Computed values

## InAu2Sb (R-3m), +2.4% [1-100] uniaxial strain, lateral dimensions fixed
DFT (r2SCAN) results
lowest zone-centre optic mode frequency (negative when imaginary): 71.12 cm-1

## Cu2HgGeS2Te2 (Fmm2), (010) in-plane biaxial strain of +1.6%, no out-of-plane cell relaxation
DFT (PBEsol) results
lowest zone-centre optic mode frequency (negative when imaginary): 23.97 cm-1

## Zr4RuRh (P4/mmm)
WC results
E_form: -0.5 eV per atom

## La2CoNi5Cu4 (Cmmm)
WC results
remark: doubtful: it includes the strain energy of another functional's geometry
mixing energy relative to LaNi3Cu2 and LaCo3Cu2 in the P6/mmm structure: 17.02 meV/atom

## La3Ga2 (I4/mmm)
DFT (PBEsol) results
average DOS within approximately ±0.2 eV of the Fermi level: 1.064 states/eV per atom

## Rh2Al3 (I4/mmm)
r2SCAN+SOC results
average DOS within approximately ±0.2 eV of the Fermi level: 0.553 states/eV per atom

## MoIr3 (P63/mmc), (11-20) in-plane biaxial strain of +2.4%, no out-of-plane cell relaxation
OFR2 results
average DOS within approximately ±0.2 eV of the Fermi level: 0.651 states/eV per atom
energy difference ΔE with respect to the unstrained lattice: 42.02 meV/atom
mean biaxial stress (tension positive): 18.81 GPa

## Lu2Mn3NiGa4 (C222)
DFT (PBEsol) results
remark: not the ground state
average DOS within approximately ±0.2 eV of the Fermi level: 0.725 states/eV per atom
spin polarisation near the Fermi level: -34.51 %
max. atomic spin moment m_s: 2.596 μ_B

## Mg3HgS2Se2 (R3m)
DFT (LDA) results
remark: doubtful
mean clamped-ion dielectric constant: 5.785
long-wavelength index of refraction (isotropic average): 2.405

## YAgZn (P-6m2)
optB86b-vdW results
theoretical E_g: 0.0 eV

## BaNiLiGa (R3m)
DFT (r2SCAN) results
E_form: -0.2 eV per atom

## Ti2AsS2 (C2/m)
HISS results
theoretical E_g: 0.0 eV

## MgHgTe2 (P-4m2), -1% biaxial strain in the (001) plane
B3LYP+SOC results
theoretical lowest direct band-gap energy E_dir: 1.239 eV
energy difference ΔE with respect to the unstrained lattice: 0.932 meV/atom
mean biaxial stress (tension positive): -0.419 GPa

## Al4GaN5 (Immm)
DFT (PBEsol) results
lowest zone-centre optic mode frequency (negative when imaginary): 168.5 cm-1
mean clamped-ion dielectric constant: 5.648
long-wavelength index of refraction (isotropic average): 2.377

## AgCuCdSnSeS3 (P1), -1.5% (010) biaxial strain
r2SCAN+D3(BJ)-ATM results
energy difference ΔE with respect to the unstrained lattice: 2.321 meV/atom
mean biaxial stress (tension positive): -1.063 GPa

## burnt lime (Cmcm)
rigid-ion Morse (force field) results
mean atomic volume: 15 Å3/atom
lab value: CaO (Fm-3m): volume = 13.91 Å³/atom (diffraction)

## Cu2AuIn (P4/mmm)
DFT (r2SCAN) results
average DOS within approximately ±0.2 eV of the Fermi level: 0.255 states/eV per atom
mean carrier speed at the Fermi energy: 11.66 10⁵ m/s
Voigt–Reuss–Hill shear modulus: 34.82 GPa
E_Hill: 95.95 GPa
C11: 180.6 GPa
C12: 94.58 GPa

## KTlCu4Nb2S8 (Pm), -1% (100) biaxial strain
DFT (PBEsol) results
energy difference ΔE with respect to the unstrained lattice: 0.661 meV/atom
mean biaxial stress (tension positive): -0.487 GPa

## PtZnIn2 (P63/mmc)
DFT (PBEsol) results
mean atomic volume: 19 Å3/atom

## MgFeNi2C (P4/mmm), -1.5% strain applied along the [100] axis
DFT (LDA) results
magnetic moment: 0.0 μB/atom

## K2HfH6 (P-62m), +0.5% (0001) biaxial strain
TM results
mean atomic volume: 12 Å3/atom

## ordered Na2Se0.75S0.25 (Pm-3m)
DFT (PBEsol) results
static dielectric constant κ: 7

## Cu4Ag (C2/m)
DFT (r2SCAN) results
mean atomic volume: 13 Å3/atom

## VFeCoGa (F-43m)
SevenNet-l3i5 (machine-learned potential) results
E_form: -0.3 eV per atom

## ordered GeSe0.5Te0.5 (R-3m)
DFT (PBEsol) results
remark: without LO-TO splitting
highest Γ-point phonon frequency: 174 cm-1

## CaSiTeO6 (P-6c2), +4.5% strain applied along the [0001] axis
AM05 results
mean atomic volume: 12 Å3/atom

## Mn2FeCoAl8 (I4/mmm)
hybrid DFT (HSE06) results
theoretical E_g: 0.0 eV

## V3Mo2 (Fmmm)
DFT (PBEsol) results
mean atomic volume: 14 Å3/atom

## Sr2Sb2O2S3 (C2/m), -2.4% biaxial strain in the (001) plane
DFT (r2SCAN) results
remark: without LO-TO splitting
highest Γ-point phonon frequency: 654 cm-1

## GaAl3N3P (Amm2), under 10 GPa
DFT (PBEsol) results
mean atomic volume: 12 Å3/atom

## HfRh2Al (Fm-3m)
DFT (LDA) results
E_form: -1.0 eV per atom

## NiAs-type scandium monotelluride, (11-20) in-plane biaxial strain of +2%, no out-of-plane cell relaxation
hybrid DFT (HSE06) results
average DOS within approximately ±0.2 eV of the Fermi level: 0.542 states/eV per atom
mean carrier speed at the Fermi energy: 4.566 10⁵ m/s
energy difference ΔE with respect to the unstrained lattice: 10.40 meV/atom
mean biaxial stress (tension positive): 3.110 GPa